Computed values

germanium-I by PW91 => mean atomic volume 23.9 A^3/atom; vs experimental value: volume 22.64 Å³/atom (298 K, diffraction)
Li2 Nb1 Se6 Ta1 in R3, #146 by PBE => mean atomic volume 22.3 A^3/atom
Cr1 Ge2 Nd10 Si3 in Fmm2, #42 by PBE => mean atomic volume 27.0 A^3/atom
Ge1 Si3 W2 in Cm, #8, (001)-plane biaxial strain: -2.4% by MACE-MPA-0 (machine-learned potential) => mean atomic volume 13.5 A^3/atom